First-principles data

C15 LaRu2 (Fd-3m) / MACE-MPA-0 (a learned potential that was trained on PBE), at its own relaxed structure and not DFT's / formation energy: -0.13 eV/atom
Li2ZnGe (F-43m) / r²SCAN / formation energy: -0.36 eV/atom
hercynite (FeAl2O4) / BLYP / formation energy: -2.57 eV/atom; vs experimental value: formation enthalpy -1995.3 kJ/mol (298 K)
cubic perovskite KZnF3 / GGA-PBEsol / formation energy: -2.56 eV/atom
Ba8Sn4S15 (Pca2_1) / revPBE+D3 / formation energy: -1.58 eV/atom
Li2MoO3(TeO3) (P2_1/c) / r²SCAN / formation energy: -1.93 eV/atom
Rb3Ti3O(PO4)3(P2O7) (Pca2_1) / vdW-DF3-opt2 / formation energy: -2.68 eV/atom
cubic TiBr4 / GGA-PBEsol / formation energy: -1.16 eV/atom; vs experimental value: formation enthalpy -617.98 kJ/mol (298 K)
Th2S3 (Pnma) / vdW-DF3-opt2 / formation energy: -2.09 eV/atom; vs experimental value: formation enthalpy -1083.2 kJ/mol (orthorhombic, 298 K)
Ba5(BO3)3F (Pnma) / MS2 / formation energy: -2.97 eV/atom
wurtzite CdSe (P63mc) / PET-OMATPES (a learned potential that was trained on r2SCAN), at its own relaxed structure and not DFT's / formation energy: -0.75 eV/atom; vs experimental value: formation enthalpy -146.8 kJ/mol, or -0.7607 eV/atom (α, 298.15 K, Knudsen/torsion effusion)
corundum-type Mg4Ta2O9 / vdW-DF-cx / formation energy: -2.95 eV/atom
cubic TaN / DFT-LDA / formation energy: -1.26 eV/atom; vs experimental value: TaN (phase not stated): formation enthalpy -58.2 kcal/mol (298 K)
Heusler Ru2MnGa (Fm-3m) / r2SCANh / formation energy: -0.34 eV/atom
Ba2YbTaO6 (Fm-3m) / HSE06+D3 / formation energy: -3.34 eV/atom
NaH (Fm-3m) / RPBE / formation energy: -0.15 eV/atom; vs experimental value: formation enthalpy -56.3 kJ/mol (at 298 K, from a table of selected values)
LiN3 (C2/m) / r2SCAN0 / formation energy: -0.09 eV/atom; vs experimental value: formation enthalpy 10.8 kJ/mol (298 K)
PbB4O7 (Pmn2_1) / r²SCAN / formation energy: -2.42 eV/atom; vs experimental value: formation enthalpy -683 kcal/mol (polycrystal, 298 K, solution calorimetry)
KZn4(BO3)3 (P2/c) / PBE0 / formation energy: -2.07 eV/atom
CeRh3 (Pm-3m) / LAK / formation energy: -0.62 eV/atom
phenakite-type Li2BeF4 / r2SCAN+rVV10 / formation energy: -3.35 eV/atom; vs experimental value: formation enthalpy -544.25 kcal/mol (298 K)
rutile SnO2 / BLYP / formation energy: -1.54 eV/atom; vs experimental value: formation enthalpy -577.63 kJ/mol, or -1.9956 eV/atom (tetragonal, 298 K)
trigonal LiNbO3 / r²SCAN / formation energy: -2.81 eV/atom; vs experimental value: formation enthalpy -1342 kJ/mol (rhombohedral, powder, 298 K, oxide melt solution calorimetry with thermochemical cycle)
K2Cd(CN)4 (Fd-3m) / optB86b-vdW / formation energy: -0.09 eV/atom
LiNiPO4 (Pnma) / r2SCANh / formation energy: -2.29 eV/atom
Sr2YNbO6 (P2_1/c) / HSE / formation energy: -3.21 eV/atom
CrB-type PrNi / r2SCAN+D4 / formation energy: -0.22 eV/atom; vs experimental value: formation enthalpy -56.2 kJ/mol (by direct synthesis calorimetry)
GdRh2Si2 (I4/mmm) / r2SCAN+rVV10 / formation energy: -1.18 eV/atom
perovskite NaMnF3 / r2SCAN+rVV10 / formation energy: -2.96 eV/atom
LuCd4O(BO3)3 (Cm) / rVV10 / formation energy: -2.17 eV/atom
W10O29 (P2/m) / GGA-PBEsol / formation energy: -2.21 eV/atom; vs experimental value: formation enthalpy -16200 kJ/mol for W20O58 (monoclinic)
TiAu2 (I4/mmm) / DFT-LDA / formation energy: -0.51 eV/atom